First-principles data

RS-DDH gives Ba4PBiO in I4mm a calculated band gap of 1.18 eV.

r2SCAN meta-GGA predicts that Na2PdH6 in Fm-3m has an ε(0) of 7.0.

SevenNet-l3i5 (machine-learned potential) predicts that K2SCl4 in I4/mmm (remark: without LO-TO splitting) has a highest-frequency Γ mode without LO–TO splitting of 304 cm^-1.

HLE17 gives Sc2InN3 in I4/mmm (under biaxial strain of +0.75% in the (001) plane) a calculated band gap of 0.97 eV.

As measured, C (R-3m) has a volume of 8.74 Å³/atom (diffraction). r2SCAN+rVV10 predicts that rhombohedral graphite (C) in R-3m has an average volume per atom of 8.7 Å³/atom.

DFT (PBEsol) predicts that Hf2GeSb3 in P-4m2 has an average volume per atom of 21.7 Å³/atom.

HSE06 hybrid DFT gives RbCdClBr2 in P21/m a calculated band gap of 4.25 eV.

HSE06 hybrid DFT gives Y2AgGe in Amm2 an incompressibility of 74 GPa.

HSE06 hybrid DFT gives LaPtIn3 in I4mm (under biaxial strain of +2% in the (001) plane) an average volume per atom of 25.3 Å³/atom.

OFR2 predicts that La2Pd2SnAs in P-6m2 (P = 2 GPa) has a calculated band gap of 0.00 eV.

DFT (PBEsol) gives MnCo2CuN in P4/mmm an enthalpy of formation of -0.10 eV per atom.

MS2 gives YZnGa in P63mc (at 4 GPa) an average volume per atom of 18.8 Å³/atom.

r2SCAN meta-GGA predicts that Ni2CuAl3 in Cmmm (remark: without LO-TO splitting) has a highest-frequency Γ mode without LO–TO splitting of 350 cm^-1.

r2SCAN meta-GGA predicts that LiNbO3-type MgSnO3 (remark: doubtful: two programs disagree under PBEsol) has a cell length c of 14.04 angstrom.

MS-PBEl predicts that SrMn2Bi2 in I4/mmm (P = 0.5 GPa) has a net spin moment of 0.00 Bohr magnetons per atom.

EV93 predicts that CdIn2SiO6 in R-3 has an average electronic part of the relative permittivity of 4.322 and an orientationally averaged refractive index in the long-wavelength limit of 2.079.

SG4 predicts that In2GaAsSb2 in P3m1 (under biaxial strain of -1.5% in the (0001) plane) (remark: without LO-TO splitting) has a highest-frequency Γ mode without LO–TO splitting of 219 cm^-1.

r2SCAN meta-GGA predicts that Zn4SSeTe2 in Cm (-1.5% uniaxial deformation along [010]) has a lowest zone-centre optic mode frequency (negative when imaginary) of 49.93 cm^-1.

HISS predicts that rutile RuO2 (under biaxial strain of +1% in the (110) plane) has a density of states within about 0.2 eV of the Fermi energy of 0.108 states/eV per atom.

r2SCAN meta-GGA gives MgCd3S2Se2 in R-3m an average volume per atom of 21.0 Å³/atom.

GFN1-xTB (tight binding) predicts that ordered AlP0.5As0.5 in R3m has an elastic constant C44 of 29.42 GPa, a Poisson's ratio (Voigt–Reuss–Hill average) of 0.290, a theoretical Vickers hardness (Hv, empirical model) of 5.071 GPa, a polycrystalline longitudinal sound velocity of 6.056 km/s, a transverse elastic wave velocity in the polycrystal of 3.294 km/s and a Debye temperature ΘD from the average sound velocity of 393.8 K.

PET-MAD-S 1.6+D3(BJ) (machine-learned potential) predicts that SbSeS in Cm (remark: doubtful: the cell and its end members may not have kept one structure) has a mixing energy relative to SbSe2 and SbS2 in the C2/m structure of 11.65 meV atom⁻¹.

DFT-LDA predicts that K3ZnF6 in P-1 (under biaxial strain of +3% in the (001) plane) (remark: doubtful: a missing or small moment may come from starting with too little spin, or none) has a density of states within about 0.2 eV of the Fermi energy of 0.991 states/eV per atom.

In the lab, MgTa2O6 (P42/mnm) shows a volume of 11.38 Å³/atom (diffraction). r2SCAN-L gives MgTa2O6 in Imm2 an average volume per atom of 12.1 Å³/atom.

WC gives GaTaO4 in F-43m a lowest zone-centre optic mode frequency (negative when imaginary) of -37.44 cm^-1.

r2SCAN meta-GGA gives TiVW2N2 in Imm2 a density of states within about 0.2 eV of the Fermi energy of 0.451 states/eV per atom, a ħω_p (directional average) of 4.428 eV and a ρ × λ (directional average) of 11.40 10⁻¹⁶ Ω m².

HSE06 hybrid DFT predicts that CsSrBi in P4/nmm has a calculated band gap of 1.32 eV.

rVV10 gives Na2ScO6Br in R-3 (on the lattice of Na2ScO6I) (remark: without LO-TO splitting) a highest-frequency Γ mode without LO–TO splitting of 572 cm^-1.

r2SCAN meta-GGA predicts that RbNaZnO2 in I4mm (remark: doubtful) has a hole conductivity effective mass (directional harmonic mean) of 2.177 m_0.

PBEsol+DMFT predicts that rock-salt TiN in Fm-3m has a maximum dynamically screened moment of a d shell in the paramagnetic state of 0.097 μ_B, a maximum equal-time d-shell moment of 1.426 μ_B and a quasiparticle mass enhancement of 1.184.

DFT (PBEsol) gives W5Ta4 in C2/m a lowest zone-centre optic mode frequency (negative when imaginary) of 85.50 cm^-1.

HSE06 hybrid DFT gives TiWAu in P-3m1 an enthalpy of formation of -0.02 eV per atom.